Crystal	Space group	System	lab value	Theory	Remark	Result
K6PbGeSe6	Cm	-	-	WC	-	volume 32.4 Å³/atom
Na2Bi2O2SSe	P4mm	-0.75% uniaxial strain along [001]	-	r²SCAN+D4	without LO-TO splitting	top optical phonon 452 cm-1
Sc4PAsBi2	P2/m	-	-	BEEF-vdW	-	density of states within about 0.2 eV of the Fermi level 0.365 states/eV per atom
ordered In0.25Al0.75N	R3m	-	-	PBEsol	-	volume 11.7 Å³/atom
Ti4SiC2Sb	P-6m2	-	-	MVS	-	density of states within about 0.2 eV of the Fermi level 0.480 states/eV per atom
AuAlS2	R-3m	-	-	MS-PBEl	-	mean electron mass 0.32 m_e
WFeCoSi	F-43m	-	-	PBEsol	-	energy of formation -0.17 eV/atom
Ba2LaNbO6	C2/m	+2% uniaxial strain along [010]	unstrained Ba2LaNbO6 (C2/m): volume = 16.10 Å³/atom (diffraction)	PBEsol	-	volume 16.0 Å³/atom
LuWN3	Pm	-	-	AM05	-	hole mass (harmonic mean over directions) 0.355 m_e
Mg4SSe2Te	R3m	-	-	r2SCAN	-	mean electron mass 0.24 m_e
ordered Mg0.5Zn0.5S0.25Te0.75	Pmm2	+3% uniaxial strain along [100], other dimensions held	-	PBEsol	without LO-TO splitting	top optical phonon 325 cm-1
InMnVF6	P312	-	-	LDA+U	doubtful	mean electron mass 8.80 m_e